Simulation summary

Cr5O8 [P-1] was studied in r²SCAN, where its volume equals 9.7 Å³ per atom.

NiMnI [P-3m1] was studied in r2SCAN+rVV10, where its volume equals 21.7 Å³ per atom.

Be₂Co₆TiHfB₂ [P6/mmm, no. 191] (without spin polarization) was studied in r²SCAN, where its volume equals 10.3 Å³ per atom.

Cd2Pt3O8 [C2/m] was studied in r²SCAN, where its volume equals 11.7 Å³ per atom.

OsNi₂Li₃O₆ [C2/m, no. 12] was studied in r²SCAN, where its volume equals 9.1 Å³ per atom.

NbNaO₃ [Im-3, no. 204] was studied in r²SCAN, where its volume equals 11.8 Å³ per atom. When NbNaO3 (Pbcm) is measured, the volume is 11.89 Å³/atom (diffraction).

AlLa₃C [Pm-3m, no. 221] was studied in r²SCAN, where its volume equals 28.4 Å³ per atom.

Within r²SCAN, CoZr₂ [I4/mcm, no. 140] is found to have a volume of 18.6 Å³ per atom. As measured, it has a volume of 18.62 Å³/atom (diffraction).

N₄H₄Cl₄ [P-1, no. 2] was studied in r2SCAN+rVV10, where its volume equals 14.5 Å³ per atom.

Be₂CuIr [Fm-3m, no. 225] was studied in r²SCAN, where its volume equals 10.2 Å³ per atom.

MgCs₂F₄ [I4/mmm, no. 139] was studied in r2SCAN0, where its volume equals 18.1 Å³ per atom.

Within r2SCAN+rVV10, CaNa₂Se₂ [P-3m1, no. 164] is found to have a volume of 25.3 Å³ per atom.

CsCl-type AlPd was studied in PBE, where its volume equals 14.6 Å³ per atom.

Ga₂Mg₄Y₂Si [Pmc2₁, no. 26] was studied in r²SCAN, where its volume equals 21.5 Å³ per atom.

Cl₄O₂F₆ [P-1, no. 2] was studied in r2SCAN+rVV10, where its volume equals 17.1 Å³ per atom.

AgMg₅ [Amm2, no. 38] was studied in r²SCAN, where its volume equals 20.8 Å³ per atom.